YSc2InN4 (I-4m2) by PET-MAD-S 1.6 (machine-learned potential) => enthalpy of formation -1.56 eV/atom
MgZn3O4 (Imm2) by PBEsol => length of lattice vector a 3.444 Å, b-axis length 8.803 Å, c lattice constant 5.954 Å, volumetric mass density 5.233 g/cc, ⟨d_NN⟩ 1.980 Å
NaBeSb (P63/mmc), -2.4% biaxial strain in the (0001) plane by r2SCAN => average volume per atom 22.2 A^3/atom [measured: unstrained NaBeSb (P63/mmc): volume 23.10 Å³/atom (diffraction)]
Pb2SeTe (P4/mmm), under uniaxial strain of -0.75% in the [110] direction by PBE => lowest ω_opt(Γ) (< 0 if imaginary) -46.50 cm^-1